Simulation summary

Within HSE06@PBE, monoclinic ZrGeSi₂O₈ (space group No. 5) (C2 order with 50% unlike pairs) is found to have a calculated Eg of 6.56 eV.

Within DFT-r2SCAN, rhombohedral AuGaNI (space group No. 160) is found to have a calculated Eg of 0.00 eV.

rhombohedral CuCrS₂ (space group No. 160) (-2% biaxial strain in the (0001) plane) was studied in DFT (LDA), where its calculated Eg equals 0.00 eV. Experimentally, CuCrS2 (R3m) has a band gap of 0.83 eV (nanostructure, UV-vis-NIR absorption).

A nanosheet of MnBi₂Te₄ was studied in DFT-r2SCAN, where its calculated Eg equals 1.10 eV.